First-principles data

With EAM (force field), we obtain for A15 PtMo3 (+2% biaxial strain parallel to (111), zero out-of-plane strain) a strain-induced change in total energy of 22.64 meV/atom and a ⟨σ∥⟩ (tension positive) of 10.95 GPa.

With rSCAN, we obtain for NbTaO5 (Pm, No. 6) a calculated smallest direct gap of 2.967 eV.

With SCAN, we obtain for In2Ag (R3m, No. 160) (external pressure of 2 GPa) a density of states N(E) averaged over approximately EF ± 0.2 eV of 0.352 states/eV per atom.

With SevenNet-l3i5+D3(BJ) (machine-learned potential), we obtain for AlNO4 (P3221, No. 154) an elastic stiffness constant C44 of 46.17 GPa, a VRH Poisson's ratio of 0.287, an aggregate compressional wave velocity VP of 6.633 km/s, a polycrystalline shear wave velocity of 3.627 km/s and a Debye temperature ΘD from the average sound velocity of 551.2 K.

With DFT (PBEsol), we obtain for NbW2Mo (Cmm2) (-3% biaxial strain in the (010) plane, other dimensions held) a density of states N(E) averaged over approximately EF ± 0.2 eV of 0.408 states/eV per atom, an avg. Fermi velocity vF of 7.931 10⁵ m/s, a strain-induced change in total energy of 63.38 meV/atom and a ⟨σ∥⟩ (tension positive) of -22.21 GPa.

Calculations on ordered Sc0.8Al0.2N (R-3m, No. 166) (uniaxial strain ε = -1% along [11-20]) with DFT (PBE) yield a strain-induced change in total energy of 1.301 meV/atom and a uniaxial normal stress (compression negative) of -3.684 GPa.

In experiments on BiNbO4 (P-1), the volume is 13.55 Å³/atom (diffraction). Calculations on BiNbO4 (bismuth niobate) (Cmmm, No. 65) with DFT (PBE) yield an atomic volume of 15 Å^3/atom.

With SevenNet-0 (machine-learned potential), we obtain for ordered Sc0.5In0.5N (P4/mmm, No. 123) (external pressure of 6 GPa) an elastic stiffness constant C44 of 89.69 GPa.

Calculations on RhRu (R-3m, No. 166) with DFT (PBEsol) yield a bulk resistivity × MFP, basal plane of 3.860 10⁻¹⁶ Ω m² and a bulk resistivity × MFP, c direction of 4.757 10⁻¹⁶ Ω m².

Calculations on SnGeSiN4 (Pm, No. 6) with DFT (PBE) (remark: doubtful) yield a direction-averaged hole mass mh (harmonic mean) of 1.872 m₀.

Calculations on RuNiSi4 (R-3m) with SevenNet-l3i5 (machine-learned potential) yield a min. optical phonon freq. at Γ (imag. as negative) of 65.25 1/cm.

With DFT (PBE), we obtain for SnHfSi2O8 (I-4m2, No. 119) a ρ of 6.046 g/cm3, an average nearest-neighbor distance ⟨dNN⟩ of 1.724 angstrom, an a-axis length of 6.608 angstrom, a unit-cell edge length c of 6.055 angstrom and a Sn-site bond length averaged over the 8 nearest neighbours of 2.214 angstrom.